First-principles data

LaAuIn [P-62m] by r²SCAN+rVV10 → magnetic moment 0.0 μB/atom
CaMg2Sb2 [P-3m1] by r²SCAN → magnetic moment 0.0 μB/atom
Bi3InO6 [Cmc21] by r²SCAN → magnetic moment 0.0 μB/atom
NiIn15Te8S16 [Cm] by HSEsol (remark: the magnetic order is undecided) → magnetic moment 0.0 μB/atom
UFeRh2 [Fm-3m] by r²SCAN → magnetic moment 0.4 μB/atom
GdTaO4 [P2/c] by r²SCAN → magnetic moment 0.0 μB/atom [experiment: GdTaO4 (C2/c): saturation moment per atom 1.147 μB (powder, saturating magnetisation at 2 K and 9 T)]
Pr2C2Te [C2/c] by HSE (remark: 4f moments left out) → magnetic moment 0.0 μB/atom
La24ZrTi11O60 [Pm] by r²SCAN → magnetic moment 0.0 μB/atom